First-principles data

Experiment gives bulk AlP (F-43m) a band gap of 2.42 eV (298 K).
Q: What does DFT-HSE06 give for the (10-10) face of 2H-aluminum monophosphide (13.4 Å thick film)?
A: The calculated band gap is 2.50 eV.

Q: What does DFT-HSE06 give for CoFe7N2 (P4/mmm)?
A: The calculated band gap is 0.00 eV.

Q: What does HSE06@PBE give for the (11-20) face of ordered AlP0.5As0.5 (P3m1) (7.9 Å thick film)?
A: The calculated band gap is 2.52 eV.

As measured, MgGeN2 (Pna21) has a band gap of 4.28 eV (film, optical transmittance).
Task: estimate the DFT-PBEsol result for the (11-20) face of magnesium germanium nitride (P3m1) (8.0 Å thick film).
Answer: calculated band gap 0.83 eV

Task: estimate the DFT-PBE result for the (11-20) surface of YInAl2N4 (R3m) (7.8 Å film).
Answer: calculated band gap 0.84 eV

Q: What does HSE06@PBE give for SnGeO4 (P21/c)?
A: The calculated band gap is 2.46 eV.

Q: What does LAK give for Ag4B3C (P-6m2)?
A: The calculated band gap is 0.00 eV.

In experiments on bulk ZnS (4H, P63mc), the band gap is 3.85 eV.
Q: What does PBE0 give for the (11-20) face of 4H-zinc monosulfide (P6_3mc) (3.8 Å thick film)?
A: The calculated band gap is 4.88 eV.